Simulation summary

With r²SCAN, we obtain for the (103) surface of Pd₂NbAl (space group P4/mmm) a surface energy γ of 1.9 J/m^2. With r²SCAN+U, we obtain for the (001) surface of CaMg₆MnO₈ (space group P4/mmm) a surface energy γ of 0.8 J/m^2. Calculations on Sc₃MgRu₂ (space group P4/mmm) with r²SCAN yield a spectral width of the hyperbolic region of 0.00 eV, a metric chroma (C*) of 3, a CIE 1976 lightness (L*) of 74, an a* value of 1, a b* component in CIE L*a*b* color space of 2 and a minimum plasma energy over polarizations of 4.47 eV. Calculations on Y₃RuO₇ (space group C222₁) with r²SCAN yield a volume per atom of 13 Å^3/atom. With r²SCAN, we obtain for the (110) surface of GdPd₂O₄ (space group I4₁/a) a surface energy γ of 1.6 J/m^2. Calculations on Ga₂GeO₅ (space group Pnnm) with DD-r²SCANH with spin-orbit coupling yield an excess of the smallest direct bandgap over the fundamental bandgap at the DD-r2SCANH level of 0.00 eV. With r²SCAN+rVV10, we obtain for the (2-1-13) surface of Rb12Au6O (space group R-3) (remark: perhaps lowered by a distortion) a surface energy γ of 0.2 J/m^2. Calculations on copper antimony disulphide (CuSbS₂) (space group Pnma) with r²SCAN yield a calculated Kane energy parameter of the lowest vertical band-to-band transition of 0.11 eV. With GGA-PBEsol, we obtain for La2Cu2Ga (space group Immm) a ρph(300 K) along the most conductive axis of 83.07 uOhm cm, a ratio of the resistivity along the least conductive direction to that along the most conductive of 1.75, a ρph(77 K) from Ziman's resistivity formula of 26.34 uOhm cm, a phonon-limited TCR at 300 K of 0.339 % per K, an electron momentum relaxation time at 300 K (Drude model) of 2.8 fs and a PBEsol plasma energy of 3.91 eV. With r²SCAN+rVV10, we obtain for Bi₂Al₄O₉ (space group Pbam) a net magnetic moment μ of 0.0 Bohr magnetons per atom. With r²SCAN+rVV10, we obtain for CuHg₂AlTe₄ (space group Pmn2₁) a G of 18 GPa and a Young's modulus (Y) of 49 GPa. Calculations on Cu₂CdGeTe₂S₂ (space group C2) with r²SCAN yield a κ_lat along the a axis at 300 K from the phonon Boltzmann equation in r2SCAN of 3.66 W/m-K, a lattice thermal conductivity along the b axis at 300 K (BTE, r2SCAN) of 3.78 W/m-K, a phonon thermal conductivity along the c axis at 300 K from r2SCAN Boltzmann transport calculations of 3.75 W/m-K, a phonon mean free path at which the normalized cumulative κL reaches 0.5 (BTE with r2SCAN, T = 300 K) of 115.0 nm, an isotope-pure κph at T = 300 K, averaged over directions (BTE, r2SCAN) of 3.70 W/m-K and a four-phonon contribution to the total scattering rate of heat-carrying phonons at 300 K (r2SCAN) of 14.1 %. With r²SCAN, we obtain for DyAuIn (space group P6̄2m) a volume per atom of 23 Å^3/atom. In experiments on DyAuIn (P-62m), the volume is 22.18 Å³/atom (diffraction). Calculations on TiGe₂O₆ (space group C2/c) with Boltzmann equation in r²SCAN+U yield a wave-like tunneling fraction of the lattice thermal conductivity at 300 K from the Boltzmann transport equation with r2SCAN+U of 15.16 %, a ratio of maximum to minimum directional lattice thermal conductivity at 300 K from the Boltzmann transport equation with r2SCAN+U of 1.96, a lattice thermal conductivity along the least conductive direction at 300 K (BTE, r2SCAN+U) of 2.27 W/m-K, a mean relative phonon linewidth at 300 K (BTE, r2SCAN+U) of 2.89 % and a r2SCAN+U BTE lattice thermal conductivity κ_lat at 300 K, averaged over x, y and z of 3.09 W/m-K. Calculations on LiGe₃SbTe₅ (space group R3m) with r²SCAN yield a density of 5.82 g/cc, a decomposition energy (negative if stable) of 50 meV/atom and an E_coh of 2.92 eV atom⁻¹. Calculations on BaAgGa (space group P2₁3) with r²SCAN yield a density of 6.01 g/cc, a decomposition energy (negative if stable) of 47 meV/atom, an E_coh of 2.97 eV atom⁻¹ and a DOS at EF of 0.24 per eV per atom. With Boltzmann equation in PET-OMat, on a structure that the potential relaxed and DFT didn't, we obtain for SrV₂O₅ (space group Pmmn) (temperature: 300) (remark: without scattering by spins) an isotropic average of the lattice thermal conductivity κl at 300 K from MLP-based BTE calculations of 5.23 W/m-K, a highest principal lattice thermal conductivity at 300 K from the Peierls–Boltzmann equation with a machine-learned force field of 7.45 W/m-K, a MLIP-BTE phonon thermal conductivity at 300 K, minimised over all directions of 3.48 W/m-K, a κL,max/κL,min at 300 K (MLIP, BTE) of 2.14, a mean phonon thermal conductivity κph at 300 K for isotopically pure material (Boltzmann transport, machine-learned force field) of 5.24 W/m-K and a phonon thermal conductivity along a at 300 K from the BTE with MLIP force constants of 7.45 W/m-K. With vdW-DF-cx, we obtain for D023-ZrGa₃ a heat of formation of -0.5 eV atom⁻¹. With Boltzmann equation in r²SCAN, we obtain for Ti8Al4C3O (space group P-3m1) (remark: without scattering by electrons; metallic, and in good metals electrons carry most of the heat; the lattice part leaves out scattering by electrons, so may be too high) a ratio of maximum to minimum directional lattice thermal conductivity at 300 K from the Boltzmann transport equation with the r2SCAN functional of 2.80, a lattice thermal conductivity along the least conductive direction at 300 K (BTE, r2SCAN) of 9.78 W/m-K, a lattice thermal conductivity (κxx + κyy + κzz)/3 at 300 K (r2SCAN, BTE) of 21.49 W/m-K and a direction-averaged κL (r2SCAN, 300 K, 20 nm grains) of 7.85 W/m-K. Calculations on the (100) surface of Pd₂₁Ge₈ (space group I4₁/a) with r²SCAN yield a surface energy γ of 1.4 J/m^2. With r²SCAN, we obtain for YNbN2 (space group P63/mmc) a density of 7.15 g/cc, a decomposition energy (negative if stable) of 2 meV/atom and an E_coh of 6.67 eV atom⁻¹. Calculations on AcGaO₃ (space group Pm3̄m) with r²SCAN yield a volume per atom of 12 Å^3/atom. With r²SCAN, we obtain for TiVPbC (space group P3̄m1) a G of 72 GPa and a Young's modulus (Y) of 181 GPa. With r²SCAN, we obtain for CaMg₃GeN₄ (space group Cm) a density of 3.49 g/cc, a decomposition energy (negative if stable) of 47 meV/atom and an E_coh of 4.22 eV atom⁻¹.